Calculated properties

According to HSE06, trigonal AlCuMg3Te5 (space group P3m1) has a computed least direct gap of 0.79 eV.

At the HSE06 level, orthorhombic K2O3Sn2 (space group Pmmn) shows a computed least direct gap of 1.76 eV and a computed band gap with spin-orbit coupling of 1.67 eV.

According to HSE06, tetragonal BaKNiO6U (space group P4/nmm) has a computed least direct gap of 1.99 eV.

At the HSE06 level, Cs3K(TeO3)2 (space group P-3) shows a computed least direct gap of 4.91 eV.

According to HSE06, orthorhombic NbP2S8 (space group Cmce) has a computed least direct gap of 2.31 eV and a computed band gap with spin-orbit coupling of 2.25 eV.

According to HSE06, trigonal CCa2F2N2 (space group P-3m1) has a computed least direct gap of 5.44 eV.

At the HSE06 level, TeSe2 (space group P-3m1) shows a computed least direct gap of 0.37 eV.

According to HSE06, Cs2CuSbSe4 (space group I-4) has a computed least direct gap of 1.51 eV, a computed band gap with spin-orbit coupling of 1.49 eV, a density of 4.62 g/cm³ and an energy above competing phases of 20 meV/atom.

At the r2SCAN+U level, cubic Ni3O8Pt (space group P4_332) shows a computed least direct gap of 1.31 eV.

At the HSE06 level, monoclinic BiCs3O (space group Cm) shows a computed least direct gap of 1.44 eV.

According to r2SCAN+rVV10, orthorhombic FGa2HP2 (space group Pmn2_1) has a computed least direct gap of 2.33 eV.

According to HSE06, tetragonal As2O5Sc2Sr3Zn2 (space group I4/mmm) has a computed least direct gap of 1.53 eV and a computed band gap with spin-orbit coupling of 1.43 eV.

At the HSE06 level, orthorhombic AlGaK2Se3Te (space group Cmmm) shows a computed least direct gap of 2.84 eV, a computed band gap with spin-orbit coupling of 2.74 eV, a density of 3.95 g/cm³ and an energy above competing phases of 45 meV/atom.

At the HSE06 level, monoclinic NaS4W (space group P2) shows a computed least direct gap of 2.30 eV and a computed band gap with spin-orbit coupling of 2.08 eV.

At the r2SCAN level, MgNbO3 (space group P-1) (no spin) shows a computed least direct gap of 1.06 eV.

At the HSE06 level, trigonal Ag2Lu4Na3O10Y (space group P-3m1) shows a computed least direct gap of 4.42 eV.

According to HSE06, orthorhombic BaCuLiS2 (space group Fddd) has a computed least direct gap of 1.89 eV and a computed band gap with spin-orbit coupling of 1.89 eV.

At the r2SCAN+U level, tetragonal CrMoO4 (space group I4_1md) shows a computed least direct gap of 1.29 eV.

According to r2SCAN, tetragonal Cs3F7Si (space group P4/mbm) has a computed least direct gap of 6.76 eV.

According to r2SCAN, GaAsO3 (space group Pnma) has a computed least direct gap of 2.97 eV.

According to HSE06, triclinic Li2Mo3S4 (space group P-1) has a computed least direct gap of 2.17 eV and a computed band gap with spin-orbit coupling of 2.10 eV.

According to r2SCAN, triclinic B2Eu2O5 (space group P-1) has a computed least direct gap of 0.08 eV.

According to HSE06, LaAlBr6 (space group C2/c) has a computed least direct gap of 4.66 eV.

According to HSE06, langbeinite-type Cs2Mg2Mo3O12 has a computed least direct gap of 5.82 eV.

According to HSE06, ErBO3 (space group R-3c) (remark: 4f levels left out) has a computed least direct gap of 7.32 eV and a computed band gap with spin-orbit coupling of 7.06 eV.

According to HSE06, monoclinic Nb8O21Sn (space group P2/c) has a computed least direct gap of 2.65 eV and a computed band gap with spin-orbit coupling of 2.48 eV.

At the HSE06 level, anti-CdCl2-type cesium oxide shows a computed least direct gap of 2.92 eV and a computed band gap with spin-orbit coupling of 2.26 eV. Measurements on it find a smallest direct gap of 2.2 eV (powder, 4.2 K, optical absorption) and a band gap of 2.0 eV (approximate).

According to r2SCAN, trigonal As12Ga10Mg3 (space group P3m1) has a computed least direct gap of 0.56 eV.

According to r2SCAN+U, Bi2NiO6 (space group P312) has a computed least direct gap of 1.14 eV.

At the HSE06+D3 level, CsAlTe2 (space group I4/mcm) shows a computed least direct gap of 3.02 eV and a density of 5.01 g/cm³.

According to r2SCAN, monoclinic Ge3O9Te (space group P2_1/c) has a computed least direct gap of 3.40 eV.

At the HSE06 level, orthorhombic Os2RuTe6 (space group Pbca) shows a computed least direct gap of 0.48 eV and a computed band gap with spin-orbit coupling of 0.34 eV.